First-principles data

Crystal & Symmetry & Case & observed & Functional & Calculated smallest direct gap [eV] \\
\hline
LiGaS2 & - & (11-20) film, about 8 Å thick (on the ordered crystal's own axes), with Te for the outermost S & - & PBE+D3(BJ) & 1.726 \\
GeSnO4 & Cmmm & (010) surface, 13.3 Å film & - & vdW-DF & 1.052 \\
ordered Hf0.5Zr0.5O2 & Pc & - & - & PBE & 4.238 \\
SnS2 & Fd-3m & - & SnS2 (P-3m1): smallest direct gap = 2.88 eV (optical measurement) & HSE06@PBE & 2.085 \\
rutile ZnF2(001) & - & 7.9 Å thick film & bulk ZnF2 (P42/mnm): band gap = 7.0 eV & PW91 & 3.646 \\
NaGe2N3(110) & Cmc21 & 10.1 Å thick film & - & HSE06@PBE & 3.355 \\
YNaOS & P3m1 & - & - & r2SCAN & 3.939 \\
HfSnO4 & Cmmm & - & - & HSE06@PBE & 3.909 \\
alpha-GeSe & Pnma & sheet, N = 4 layers & GeSe (Pnma): smallest direct gap = 1.52 eV (nanostructure, 4 layers, diffuse reflectance) & HSE06@PBE & 1.351 \\
NaCl-type CaSe(001) & - & 11.9 Å thick film & bulk CaSe (NaCl structure, Fm-3m): smallest direct gap = 4.9 eV (2 K, at X) & HSE06@PBE & 3.378 \\
monoclinic InGaO3(100) & C2/m & 12.7 Å thick film & bulk InGaO3 (β-Ga2O3 type, C2/m): band gap = 3.3 eV (approximate) & TPSS & 2.054 \\
Hg2SSe & P63mc & (10-10) surface, 3.8 Å film & - & HSE06 & 1.318 \\
ordered HgSe0.5Te0.5(11-20) & P3m1 & 4.6 Å thick film & - & HSE06 & 2.164 \\
BN & P-6m2 & sheet, N = 2 layers & BN (hexagonal (h-BN), P63/mmc): smallest direct gap = 6.4 eV (film, 300 K, photocurrent spectroscopy) & HSE06 & 5.926 \\
zinc-blende AlP & F-43m & - & smallest direct gap = 3.62 eV (zincblende, 298 K) & PW91 & 3.263 \\
ordered Ga0.6Al0.4P(11-20) & R3m & 3.9 Å thick film & - & PBE & 2.137 \\
SrCd2P2(0001) & P-3m1 & 7.3 Å thick film & SrCd2P2 (P-3m1): band gap = 1.29 eV (a direct gap, at 298 K, by photoluminescence, on a powder) & HSE06@PBE & 1.407 \\
orthorhombic CsPbBr3 & - & - & - & HSE06@PBE & 3.749 \\
MgGeP2 & Pna21 & - & MgGeP2 (sphalerite, F-43m): band gap = 2.0 eV & PBE & 1.585 \\
SiHfO4 & P4/nbm & (100) surface, 7.5 Å film & - & HSE06@PBE & 6.013 \\
InCu3O2 & R-3m & (0001) surface, 13.0 Å film & - & PBEsol+D3(BJ) & 0.279 \\
Si2Ge2H & - & sheet, with Cl for the outermost H & - & LDA & 0.638 \\
Si2N2O & - & (010) film, about 8 Å thick, with As for the outermost N & - & HSE06@PBE & 1.700 \\
ordered Ge0.5Si0.5O2 & Cmmm & - & - & PBE & 3.114 \\
Zn3SeTe2 & P3m1 & - & - & HSE06@PBE & 1.472 \\
WTiMoS6 & Cm & sheet, 1 layer thick & - & PBE+D3(BJ) & 0.340 \\
ordered Mg0.5Zn0.5Se & - & (11-20) film, thickness ≈ 8 Å, O substituted for the outermost Se & - & HSE06@PBE & 3.232 \\
In5PAsSb3(11-20) & R3m & 6.7 Å thick film & - & PBEsol+D3(BJ) & 0.536 \\
Sr3GaN3 & P63/m & (0001) surface, 13.4 Å film & - & HSE06@PBE & 1.695 \\
AlB3N2P2 & Cm & - & - & r2SCAN+D3(BJ) & 2.165 \\
ordered GaTe0.5Se0.5 & P3m1 & sheet, N = 3 layers & GaTe0.5Se0.5 (alloy, monoclinic, C2/m): band gap = 1.8 eV (nanostructure, photoluminescence) & r2SCAN & 0.971 \\
SrCd2As2 & P-3m1 & - & - & HSEsol & 0.933 \\